Computed values

YBiO3 (space group R3c, no. 161), Br on the O site (Br_{O}), 8.33% Br | PBE0 | calculated maximum bandgap in the neighbourhood of the Fermi energy 2.412 eV | calculated electronic gap between occupied and empty levels 0.000 eV; vs measured: YBiO3 (defective fluorite-type cubic, Fm-3m): smallest direct gap 3.6 eV (film, spectroscopic ellipsometry and optical transmission)
Cs2ScCl5 (space group P4/mmm, no. 123), I on the Cl site (I_{Cl}) (6-fold site), 1 in 20 | LDA | calculated maximum bandgap in the neighbourhood of the Fermi energy 3.252 eV | calculated electronic gap between occupied and empty levels 3.252 eV